- HfTe₄Y (space group P2/m, #10): r2SCAN+rVV10 ΔHf -1.10 eV atom⁻¹
- Cl₆CuNaRe (space group P2₁, #4): r2SCAN+rVV10 ΔHf -1.12 eV atom⁻¹
- Cd₂₆CuISe₂₆ (space group F4̄3m, #216): HSEsol ΔHf -0.70 eV atom⁻¹
- BaTc₃Ti₂ (space group P4/nmm, #129): r2SCAN ΔHf 0.09 eV atom⁻¹
- Ca₃O₄V (space group Cmmm, #65): r2SCAN+U ΔHf -2.97 eV atom⁻¹
- AlBeLuO₄ (space group Pnma, #62): r2SCAN ΔHf -3.40 eV atom⁻¹
- BaCa₄Te₅ (space group R3̄m, #166): r2SCAN+rVV10 ΔHf -1.95 eV atom⁻¹
- S₂Te (space group P3̄m1, #164): optB86b-vdW ΔHf 0.03 eV atom⁻¹
- ZnMo2O4 (space group P2): r2SCAN+U ΔHf -1.69 eV atom⁻¹
- LiN₃Nb₆S₆ (space group P3̄1m, #162): r2SCAN ΔHf -1.26 eV atom⁻¹
- Co₂N₂NaTh (space group P4₂/nnm, #134): r2SCAN ΔHf -0.55 eV atom⁻¹
- Cu₁₁Hg₄Si₅Te₂₀ (space group I4̄2m, #121): r2SCAN ΔHf -0.14 eV atom⁻¹
- Er₂₀Pt₅₄RhRu₅ (space group I4, #79): r2SCAN ΔHf -1.04 eV atom⁻¹
- Si₂Ti (space group I4₁/amd, #141): r2SCAN ΔHf -0.55 eV atom⁻¹; vs experiment: Si2Ti (Fddd): formation enthalpy = -170 kJ/mol (give or take 0.029, by high-temperature calorimetry)
- Zr2B3H (space group R-3m): r2SCAN ΔHf -0.95 eV atom⁻¹
- F₄MgZn (space group Cmmm, #65): r2SCAN ΔHf -3.21 eV atom⁻¹
- Be₄HgTe₅ (space group C222, #21): r2SCAN+rVV10 ΔHf -0.36 eV atom⁻¹
- Ni₅Pd₃ (space group P4/mmm, #123): r2SCAN ΔHf 0.04 eV atom⁻¹
- CsRhGe (space group P4/nmm): r2SCAN ΔHf -0.45 eV atom⁻¹
- Pt₅Th (space group F4̄3m, #216): r2SCAN ΔHf -0.83 eV atom⁻¹
- Au₃Hf₂NaO₆ (space group C2/m, #12): r2SCAN ΔHf -2.12 eV atom⁻¹
- Cl₂Yb (space group P3̄m1, #164): HSE06+D3 ΔHf -2.62 eV atom⁻¹; vs experiment: Cl2Yb (Pbca): formation enthalpy = -800 kJ/mol (298 K)
- Ir₂O₇Si₂ (space group C2/m, #12): r2SCAN ΔHf -1.70 eV atom⁻¹
- CuNi₂Se₆ (space group P2₁/c, #14): r2SCAN ΔHf -0.26 eV atom⁻¹